When Ca₂AlF₇ in Pnma, #62 is calculated with r2SCAN+U, scaled to measurement, the energy of Mn²⁺'s emission from r2SCAN+U is 2.33 eV.

We ran r2SCAN+rVV10 on the (0001) surface of LiNbO3-type PbZnO3 in R3c (remark: may be polar) and found that its surface energy is 1.5 J/m2.

We ran r2SCAN+rVV10 on Sb4Te3Se3 in Cm and found that its volume is 30 Å³/atom.

We ran r2SCAN+U with 0 eV on V on the (101̄2) surface plane of Mg₂VO₃ in P3̄m1, #164 (on: anion, u: V 0) and found that its adsorption energy of H on an anion is 1.74 eV.

When the (100) surface plane of CsSnS₃ in P1̄, #2 is calculated with r2SCAN, the surface energy is 0.2 J/m2.

We ran r2SCAN on the (011̄) surface plane of Li₁₅CuTa₁₆O₄₈ in P1̄, #2 (remark: perhaps lowered by a distortion) and found that its surface energy is 1.0 J/m2.

When Sc₃Ag₄Al₄ in Immm, #71 is calculated with r2SCAN, the volume is 19 Å³/atom.

When SrZr(PO₄)₂ in P1̄, #2 is calculated with r2SCAN+rVV10, the volume is 13 Å³/atom.

When NdCoC₂ in Cc, #9 is calculated with r2SCAN (remark: 4f moments left out; the magnetic order is undecided), the largest atomic moment is 0.24 μB, the magnetisation is 0.00 T, the size of the spin polarisation at Fermi level is 0.00 % and the lead of parallel spins over the best other order is -2 meV per magnetic atom.

We ran r2SCAN+rVV10 on Rb₂SiSeS₂ in C2/m, #12 and found that its density is 3.10 g/cm³, its energy above competing phases is 3 meV/atom and its cohesive energy is 3.82 eV/atom.

When Th₂C₂Te in C2/c, #15 is calculated with HSE06, the volume is 22 Å³/atom.

We ran r2SCAN+rVV10 on TeOF2 in P21 and found that its volume is 15 Å³/atom. Experiment gives it a volume of 15.07 Å³/atom (diffraction).

When TeO₃ in R3̄c, #167 is calculated with G₀W₀@r2SCAN (with r2SCAN's spin-orbit coupling added), the theoretical excess of the least direct gap over the band gap by G0W0 with spin-orbit coupling is 0.02 eV.

We ran r2SCAN on Ba₂Zn(PO₄)₂ in P2₁/c, #14 and found that its volume is 15 Å³/atom.

We ran r2SCAN on the (101̄) surface plane of Pt₇Sn(SO₄)₈ in P1̄, #2 (remark: perhaps lowered by a distortion) and found that its surface energy is 0.6 J/m2.

When In₄Sb₂O₉ in Pbam, #55 is calculated with a search for hops corrected in HSE06 (with a learned potential, which alone relaxed some or all structures) (remark: here with no correction for the supercell's size), the migration barrier for interstitial Cu along the easiest path, by HSE06 is 0.816 eV.